First-principles data

At the r2SCAN level, fcc palladium (-2% biaxial strain in the (001) plane) shows a density of electronic states g(E) within roughly 0.2 eV on either side of the Fermi level of 1.995 states/eV per atom, a mean Fermi velocity ⟨vF⟩ of 2.994 10⁵ m/s, an E_strain of 5.215 meV per atom and a mean in-plane normal stress in the tension-positive convention of -2.824 GPa.

According to PBEsol, 3C-elemental silver (at 4.5 GPa) has a density of electronic states g(E) within roughly 0.2 eV on either side of the Fermi level of 0.257 states/eV per atom, a mean Fermi velocity ⟨vF⟩ of 14.33 10⁵ m/s, an orientationally averaged unscreened plasma frequency of 9.339 eV and a direction-averaged ρλ of 8.180 10⁻¹⁶ Ω m². In experiments on Ag (Fm-3m) at ambient pressure, the plasma energy is 9.01 eV (Drude fit by eye to infrared optical constants).

According to rSCAN, TaWCr2P4 [Amm2] (at 9 GPa) has a density of electronic states g(E) within roughly 0.2 eV on either side of the Fermi level of 0.372 states/eV per atom.

At the LDA level, Cu2IrGa [Fm-3m] shows a density of electronic states g(E) within roughly 0.2 eV on either side of the Fermi level of 0.450 states/eV per atom and a mean Fermi velocity ⟨vF⟩ of 6.820 10⁵ m/s.

According to PBEsol, WMoRuCo [Pmmm] (on the lattice of NbMoRuCo) has a density of electronic states g(E) within roughly 0.2 eV on either side of the Fermi level of 0.821 states/eV per atom, a mean Fermi velocity ⟨vF⟩ of 5.134 10⁵ m/s and a maximum local spin moment of 0.000 μB.

At the r2SCAN+rVV10 level, Ga₂NI [P-6m2] shows a density of electronic states g(E) within roughly 0.2 eV on either side of the Fermi level of 0.154 states/eV per atom.

At the PBE level, B2 LiAg shows a density of electronic states g(E) within roughly 0.2 eV on either side of the Fermi level of 0.299 states/eV per atom, a mean Fermi velocity ⟨vF⟩ of 9.947 10⁵ m/s, a Voigt–Reuss–Hill shear modulus of 13.88 GPa, a VRH Young's modulus of 37.62 GPa, an elastic stiffness constant C11 of 48.47 GPa and an elastic stiffness constant C12 of 40.90 GPa.

At the PBEsol level, RuPtPdNi [Pmmm] shows a density of electronic states g(E) within roughly 0.2 eV on either side of the Fermi level of 1.510 states/eV per atom.